Computed values

EAM (force field) run on hexagonal AuMg3 in P63/mmc, hexagonal finished: volume = 23 Å^3/atom [experiment: volume = 19.72 Å³/atom (diffraction)]
DFT (PBE) run on tetragonal Al2GaNP2 in I-4m2, tetragonal finished: volume = 17 Å^3/atom
MACE-MPA-0 (machine-learned potential) run on GeS in R3m finished: volume = 21 Å^3/atom [experiment: GeS (Pnma): volume = 20.48 Å³/atom (diffraction)]
PET-OMAD-S (machine-learned potential) run on orthorhombic ZrHf2CN2 in Fmm2, orthorhombic finished: volume = 12 Å^3/atom
rigid-ion Morse (force field) run on rhombohedral scandium oxide (Sc2O3) in R-3c, rhombohedral finished: volume = 12 Å^3/atom [experiment: Sc2O3 (Ia-3): volume = 11.89 Å³/atom (296 K, diffraction)]
MACE-MPA-0 (machine-learned potential) run on trigonal ZnHg2S2Se in P3m1, trigonal finished: volume = 26 Å^3/atom
DFT (LDA) run on BiSbTe3 in P2/m finished: volume = 32 Å^3/atom
PBE+D3(BJ) run on CaMgF4 in Pmmn finished: volume = 12 Å^3/atom